{"formula": "BaN8Si4Sr3", "sg": "Cm", "xc": "revPBE+D3(BJ)", "electron effective mass [m_e]": 0.44}
{"formula": "GeSi3", "sg": "P3m1", "case": "As substituting for Si (site 5 of 9), 1 in 27", "xc": "DFT (r2SCAN)", "calculated widest gap near the Fermi level [eV]": 0.490, "calculated gap between filled and empty levels [eV]": 0.000}
{"formula": "(0001)-oriented K3P surface", "sg": "P6_3/mmc", "case": "d_slab = 10.1 Å", "xc": "DFT (PBE)", "surface energy [J/m2]": 0.2}
{"formula": "Fe3Mn3PSb2", "sg": "P-6", "xc": "DFT (LDA)", "magnetic moment [μB/atom]": 1.5}
{"formula": "Bi2Te3-type In2Te3", "sg": "R-3m", "case": "sheet, 2 layers", "xc": "r2SCAN+D3(BJ)", "density of states within about 0.2 eV of the Fermi level [states/eV per atom]": 0.274}
{"formula": "AlGaMgS4", "sg": "R3m", "case": "sheet, 2 layers", "xc": "PBE+D3(BJ)", "cleavage energy [J/m2]": 0.9}
{"formula": "HfPt2Se6", "sg": "P-3m1", "case": "neutral V_Pt, 36-atom host supercell, chemical potentials taken from the elemental phases", "xc": "r2SCAN+rVV10", "remark": "doubtful: it includes the strain energy of another functional's geometry", "formation energy [eV]": 3.4}
{"formula": "CSeTa2", "sg": "P-6m2", "xc": "DFT (PBE)", "density of states within about 0.2 eV of the Fermi level [states/eV per atom]": 0.191, "mean Fermi velocity [10⁵ m/s]": 2.914, "shear modulus (Hill average) [GPa]": 140.4, "Young's modulus (Hill average) [GPa]": 346.8, "elastic constant C11 [GPa]": 368.8, "elastic constant C12 [GPa]": 134.7}
{"formula": "InSbSe3", "sg": "C2/m", "case": "sheet, layer count 2", "xc": "DFT (r2SCAN)", "work function [eV]": 5.5}
{"formula": "Al12AsP9Sb2", "sg": "Cm", "xc": "MS2", "calculated widest gap near the Fermi level [eV]": 0.873, "calculated gap between filled and empty levels [eV]": 0.873}
{"formula": "galena (PbS)", "sg": "Fm-3m", "xc": "hybrid DFT (HSE06)", "calculated band gap [eV]": 0.7, "experiment": "band gap = 0.29 eV (at 4.2 K, by infrared absorption spectroscopy, on a natural sample)"}
{"formula": "HfVO4", "sg": "P21/c", "case": "(001) surface, 5.1 Å film", "xc": "DFT (PBEsol)", "electron affinity [eV]": 4.2}
{"formula": "(10-10)-oriented AgAl surface", "sg": "P-3m1", "case": "d_slab = 5.1 Å", "xc": "DFT (PBE)", "work function [eV]": 4.4}
{"formula": "IK", "sg": "Fm-3m", "xc": "PBE+D3(BJ)", "calculated widest gap near the Fermi level [eV]": 3.892, "calculated gap between filled and empty levels [eV]": 3.892, "experiment": "band gap = 6.3 eV"}
{"formula": "(11-20)-oriented AsISn2 surface", "sg": "R-3m", "case": "d_slab = 8.5 Å", "xc": "DFT (PBE)", "work function [eV]": 4.2}
{"formula": "Hf2Ta3C5", "sg": "Immm", "case": "(010) surface, 4.5 Å film", "xc": "DFT (PBEsol)", "remark": "doubtful", "density of states within about 0.2 eV of the Fermi level [states/eV per atom]": 0.250}
{"formula": "Nb", "case": "(110) film, approximately 12 Å thick, with Ta on the outermost Nb sites", "xc": "DFT (PBE)", "mean distance to the nearest neighbour [Å]": 2.800, "height between the outermost atoms [Å]": 9.155, "distance from a replaced site to the nearest atom of the rest of the film [Å]": 2.784}
{"formula": "Ti2GeSi3", "sg": "C2221", "case": "(110) surface, 6.0 Å film", "xc": "DFT (PBEsol)", "surface energy [J/m2]": 1.9}
{"formula": "(11-20)-oriented CuPt-ordered AsGa2P surface", "sg": "R3m", "case": "d_slab = 8.0 Å", "xc": "HSE06@PBE", "electron affinity [eV]": 3.7}
{"formula": "tetragonal InSe2Tl", "case": "neutral Tl_In, 32-atom host supercell, chemical potentials taken from the elemental phases", "xc": "PET-MAD-S 1.6 (machine-learned potential)", "formation energy [eV]": 1.1}
{"formula": "(11-20)-oriented Mg2S3SeZn2 surface", "sg": "P3m1", "case": "d_slab = 7.9 Å", "xc": "PBE0@PBE", "electron affinity [eV]": 2.7}
{"formula": "delta-MoN", "sg": "P6_3mc", "case": "W_Mo (site 1 of 2), on 1 of 16 sublattice sites", "xc": "PET-OMat-S (machine-learned potential)", "substitution energy [eV]": 0.3}
{"formula": "Bi3SbSTe5", "sg": "P1", "xc": "PBE+D3(BJ)", "lattice constant a [Å]": 4.295, "lattice constant b [Å]": 7.413, "lattice constant c [Å]": 10.41, "density [g/cm³]": 7.320, "mean distance to the nearest neighbour [Å]": 2.963, "mean distance from S to its 3 nearest neighbours [Å]": 2.782}
{"formula": "BiFS2Sr", "case": "neutral V_S (5-fold site) in a sheet, 20-atom host supercell, chemical potentials taken from the elemental phases", "xc": "DFT (PBEsol)", "remark": "doubtful", "formation energy [eV]": 1.8}